DFT results

We ran r²SCAN+rVV10 on CrGe2LiO6 in P21/c, No. 14 (remark: in its own antiferromagnetic order) and found that its net magnetization is 0.0 μB/atom.
When CoS2 in Pa-3 is calculated with optB88-vdW, the net magnetization is 0.3 μB/atom. When CoS2 (Pa-3) is measured, the saturation moment per atom is 0.3 μB (pyrite).
We ran PBE0 on EuO in Fm-3m, No. 225 and found that its net magnetization is 3.5 μB/atom. Measurements on it find a saturation moment per atom of 3.5 μB (rock salt, low-temperature limit).
We ran B3LYP on GeMnP2 in I-42d, No. 122 (remark: in its own antiferromagnetic order) and found that its net magnetization is 0.0 μB/atom.
We ran HSEsol on Ag2Gd in I4/mmm, No. 139 (remark: in its own antiferromagnetic order) and found that its net magnetization is 0.0 μB/atom.
When perovskite NaO3Os is calculated with revTPSS (remark: in its own antiferromagnetic order), the net magnetization is 0.0 μB/atom.
When theta-Fe4Al13 in C2/m is calculated with B3LYP, the net magnetization is 0.1 μB/atom.
We ran LDA on cubic Laves phase Al2Gd and found that its net magnetization is 2.4 μB/atom. In the lab, it shows a saturation moment per atom of 2.277 μB (pendulum magnetometer).
When AgCs2F4 in Cmce, No. 64 is calculated with PBE+D3 (remark: in its own antiferromagnetic order), the net magnetization is 0.0 μB/atom. In the lab, it shows a saturation moment per atom of 0.1286 μB (saturation magnetization).
When CsCl-type RhY is calculated with vdW-DF2, the net magnetization is 0.0 μB/atom.
When orthorhombic FeNdO3 is calculated with HSE06 (remark: in its own antiferromagnetic order; 4f moments left out), the net magnetization is 0.0 μB/atom.
When B6Yb in Pm-3m, No. 221 is calculated with PBE+D3, the net magnetization is 0.0 μB/atom.
When spinel CdCr2Se4 is calculated with revPBE+D3 (remark: D3 may have made this false), the net magnetization is 0.9 μB/atom. Experiment gives it a saturation moment per atom of 0.8443 μB (single crystal, 4.5 K, dc saturation magnetization at 60 kOe).
When FeSb2O4 in P42/mbc is calculated with AM05 (remark: in its own antiferromagnetic order), the net magnetization is 0.0 μB/atom.
We ran HSE06 on orthoferrite FeO3Tm (remark: in its own antiferromagnetic order; 4f moments left out) and found that its net magnetization is 0.0 μB/atom.
When Fe4O5 in Cmcm, No. 63 is calculated with RPBE (remark: in its own antiferromagnetic order), the net magnetization is 0.0 μB/atom.
When B2 CoTi is calculated with PBEsol, the net magnetization is 0.4 μB/atom.
We ran revPBE on blue bronze K3Mo10O30 and found that its net magnetization is 0.0 μB/atom.
When B2Co3Y in P6/mmm, No. 191 is calculated with revPBE, the net magnetization is 0.0 μB/atom.
We ran AM05 on Heusler Cu2InMn and found that its net magnetization is 0.9 μB/atom. Experiment gives it a saturation moment per atom of 1 μB (moment per Mn).
When B8Ce15N25 in R-3c, No. 167 is calculated with PBE, the net magnetization is 0.1 μB/atom.
When almandine (Al2Fe3O12Si3) is calculated with r²SCAN+rVV10, the net magnetization is 0.2 μB/atom.
When CrF3 in R-3c, No. 167 is calculated with r²SCANh (remark: in its own antiferromagnetic order), the net magnetization is 0.0 μB/atom.
We ran BLYP on terbium iron garnet (Fe5O12Tb3) (remark: 4f moments left out) and found that its net magnetization is 0.2 μB/atom. As measured, it has a saturation moment per atom of 0.91 μB (garnet).
When CdCu3O12Ti4 in Im-3, No. 204 is calculated with LDA (remark: in its own antiferromagnetic order), the net magnetization is 0.0 μB/atom.
We ran HSEsol on As2U in P4/nmm, No. 129 (remark: in its own antiferromagnetic order) and found that its net magnetization is 0.0 μB/atom.
When Heusler Co2MnSi in Fm-3m is calculated with rev-vdW-DF2, the net magnetization is 1.2 μB/atom. As measured, Co2MnSi (Fm-3m) has a saturation moment per atom of 1.248 μB (L2_1 full Heusler, 100 K, SQUID magnetometry).
We ran vdW-DF-cx on CoGe3La in I4mm, No. 107 and found that its net magnetization is 0.0 μB/atom.
We ran r²SCANh on Ba2GdInTe5 in Cmc21, No. 36 (remark: in its own antiferromagnetic order) and found that its net magnetization is 0.0 μB/atom.
When Sr in Fm-3m is calculated with BEEF-vdW, the net magnetization is 0.0 μB/atom.
We ran HSE06 on CsO6Os2 in Fd-3m, No. 227 and found that its net magnetization is 0.0 μB/atom.
We ran vdW-DF3-opt2 on AsFe2 in P4/nmm, No. 129 (remark: in its own antiferromagnetic order) and found that its net magnetization is 0.0 μB/atom.